Calculations on trigonal barium zinc oxide BaZnO2 [P3_121] (-2% uniaxial strain along [1-100]) with HSE06 yield a calculated bandgap energy of 3.96 eV.
Calculations on HfMoSn2S8 [C2/m] (-0.75% biaxial strain in the (010) plane) with HSE06 yield a calculated bandgap energy of 0.00 eV.
Calculations on orthorhombic HfSeH2 [Pmn2_1] (-2% uniaxial strain along [100]) with HSE06 yield a calculated bandgap energy of 0.70 eV.
Calculations on hexagonal titanium platinum germanide TiPtGe [P-62m] with LAK yield a calculated bandgap energy of 0.00 eV.
Calculations on orthorhombic GaAlB2N4 [Amm2] (-2.25% biaxial strain in the (001) plane, other dimensions held) with HSE06 yield a calculated bandgap energy of 4.29 eV.
With r²SCAN+D3(BJ)-ATM, we obtain for tetragonal lithium niobium oxide Li3NbO4 [I4/mmm] a calculated bandgap energy of 1.65 eV.
With HISS, we obtain for monoclinic tin oxide Sn2O3 [C2/m] a calculated bandgap energy of 2.43 eV.
Calculations on orthorhombic Y-Fe-Ga compound Y2Fe2Ga [Immm] (on the lattice of Y2Ru2Ga) with LDA yield a calculated bandgap energy of 0.00 eV.
Calculations on orthorhombic ordered In0.5Ga0.5N [Pmc2_1] with PBEsol yield a calculated bandgap energy of 0.48 eV. Experimentally, In0.5Ga0.5N (alloy, wurtzite, P63mc) has a band gap of 1.75 eV (film, 295 K, optical absorption).
With PBEsol, we obtain for monoclinic Mg8SeSTe6 [Pm] (-2% uniaxial strain along [010]) a calculated bandgap energy of 2.26 eV.
Calculations on orthorhombic palladium nickel silicide PdNiSi2 [Pmc2_1] with HSE06 yield a calculated bandgap energy of 0.00 eV.
Calculations on cubic niobium iron cobalt silicide NbFeCoSi [F-43m] with vdW-DF-cx yield a calculated bandgap energy of 0.00 eV.
Calculations on PdCu5 [P-62m] with HSE06 yield a calculated bandgap energy of 0.00 eV.
With rev-vdW-DF2, we obtain for GeSiO4 [I41md] a calculated bandgap energy of 3.26 eV.
With rev-vdW-DF2, we obtain for orthorhombic Cd3SSeTe [Imm2] a calculated bandgap energy of 0.31 eV.
Calculations on orthorhombic Cd-Pd-Zn compound Cd3Pd3Zn2 [Immm] with HISS yield a calculated bandgap energy of 0.00 eV.